{"formula": "WMn", "sg": "Cmmm, No. 65", "xc": "DFT-PBEsol", "net magnetization [μB per atom]": 0.67}
{"formula": "GaFeO₃", "sg": "Pm3̄m, No. 221", "xc": "DFT-PBEsol", "electronic DOS in a window of about ±0.2 eV centered on the Fermi energy [states/eV per atom]": 0.362, "spin polarization near the Fermi level [%]": -21.16, "maximum spin magnetic moment on a single atom [Bohr magnetons]": 2.162, "experiment": "GaFeO3 (Pna21): ordered moment 3.9 μB (for Fe, Fe1 site)"}
{"formula": "MoB2", "sg": "P63/mmc", "case": "+2.25% uniaxial strain along [1-100]", "xc": "DFT-r2SCAN", "electronic DOS in a window of about ±0.4 eV centered on the Fermi energy [states/eV per atom]": 0.271, "E(ε) − E(0) [meV per atom]": 7.475, "uniaxial tensile stress (negative in compression) [GPa]": 11.52}
{"formula": "Ni", "sg": "Fm-3m", "case": "spins alternating (001) planes", "xc": "DFT-PBE", "remark": "doubtful: it includes the strain energy of another functional's geometry", "energy with respect to the ferromagnetically initialized state [meV per Ni atom]": 58.34}
{"formula": "GaAl2B3N6", "sg": "P3m1", "case": "+4.5% shear strain between [11-20] and [1-100]", "xc": "HSE03", "theoretical direct band gap [eV]": 4.723}
{"formula": "Cu2CoSnSe4", "sg": "I-42m", "xc": "DFT-PBE", "electronic DOS in a window of about ±0.2 eV centered on the Fermi energy [states/eV per atom]": 0.442, "spin polarization near the Fermi level [%]": -32.82, "maximum spin magnetic moment on a single atom [Bohr magnetons]": 1.866}
{"formula": "BC2N", "sg": "Pmm2", "case": "+4.5% uniaxial strain along [010], other dimensions held", "xc": "DFT-PBE", "remark": "without LO-TO splitting", "maximum zone-center phonon frequency (no LO-TO splitting) [cm⁻¹]": 1216}
{"formula": "cubic lithium bismuthide", "xc": "LDA (VWN)", "hole effective mass m_h* harmonically averaged over directions [m0]": 0.218}
{"formula": "MnFePtNi", "sg": "Pmmm, No. 47", "xc": "PET-OMat-S (machine-learned potential)", "polycrystalline shear modulus in the Voigt-Reuss-Hill approximation [GPa]": 71.04, "aggregate Young's modulus Y (VRH) [GPa]": 175.4, "Hill-averaged Poisson ratio": 0.234, "polycrystalline longitudinal elastic wave velocity v_l [km s⁻¹]": 4.183, "polycrystalline transverse sound velocity [km s⁻¹]": 2.464, "Debye temperature Θ_D from the average sound velocity [K]": 346.3}
{"formula": "beta-BiI", "sg": "C2/m", "case": "+2.25% uniaxial strain along [100]", "xc": "PET-OMat-S+D3(BJ) (machine-learned potential)", "E(ε) − E(0) [meV per atom]": 0.794, "uniaxial tensile stress (negative in compression) [GPa]": 0.276}
{"formula": "GaAlN₂", "sg": "Cm, No. 8", "xc": "HSE06@PBE", "theoretical band-gap energy [eV]": 4.27}
{"formula": "Bi4PO4Br", "sg": "C2/m", "xc": "DFT (LDA)", "remark": "doubtful: the gap is so narrow that the bands may be inverted", "electron band mass [m0]": 0.14}